Calculated properties

CrHf$_2$N$_3$ [P$\bar{3}$m1, #164], +3% biaxial strain in the (0001) plane by PBE+rVV10L => N(E) within ~0.2 eV of E$_F$ 0.343 states/eV per atom, degree of spin polarisation around E$_F$ -28.63 %, maximum site-projected spin moment 1.687 Bohr magnetons, E$_{strained}$ − E$_{unstrained}$ 26.03 meV atom⁻¹, mean in-plane normal stress in the tension-positive convention 12.60 GPa
ZrNbO4 [P-4m2] by AM05 => N(E) within ~0.2 eV of E$_F$ 0.632 states/eV per atom
FeTe [P4/nmm, #129], on the lattice of FeSe by rev-vdW-DF2 => N(E) within ~0.2 eV of E$_F$ 0.703 states/eV per atom, mean magnitude of the group velocity on the Fermi surface 3.397 10⁵ m/s, degree of spin polarisation around E$_F$ -5.12 %, maximum site-projected spin moment 1.871 Bohr magnetons
Cd$_3$PAs [Cmme, #67] by GGA-PBEsol => N(E) within ~0.2 eV of E$_F$ 0.214 states/eV per atom
AlGaNP [Pmm2, #25] by GGA-PBEsol (remark: doubtful) => N(E) within ~0.2 eV of E$_F$ 0.041 states/eV per atom
CaMn2Ge2 [I4/mmm] by GGA-PBE => N(E) within ~0.2 eV of E$_F$ 0.550 states/eV per atom, degree of spin polarisation around E$_F$ -31.94 %, maximum site-projected spin moment 2.342 Bohr magnetons [measured: ordered moment 2.67 μB (for Mn, 2 K, neutron powder diffraction)]
AuPb4 [Ccce] by r²SCAN => N(E) within ~0.2 eV of E$_F$ 0.476 states/eV per atom
MoPtNi [Imm2], +2% uniaxial strain along [001] by GGA-PBEsol => N(E) within ~0.2 eV of E$_F$ 0.665 states/eV per atom, mean magnitude of the group velocity on the Fermi surface 4.177 10⁵ m/s, E$_{strained}$ − E$_{unstrained}$ 5.122 meV atom⁻¹, uniaxial stress (tension positive) 6.124 GPa
CuGaO2 [Cmc21], +1.5% biaxial strain in the (001) plane, other dimensions held by GGA-PBE => N(E) within ~0.2 eV of E$_F$ 0.410 states/eV per atom
MoWGeSi$_3$ [Cm, #8] by WC => N(E) within ~0.2 eV of E$_F$ 0.099 states/eV per atom
HfCoGe2Si2 [C2], at 5 GPa by DFT-LDA => N(E) within ~0.2 eV of E$_F$ 0.564 states/eV per atom
TiScN$_2$ [Pmmn, #59], +2% uniaxial strain along [010], other dimensions held by GGA-PBE => N(E) within ~0.2 eV of E$_F$ 0.319 states/eV per atom, E$_{strained}$ − E$_{unstrained}$ 5.648 meV atom⁻¹, uniaxial stress (tension positive) 8.525 GPa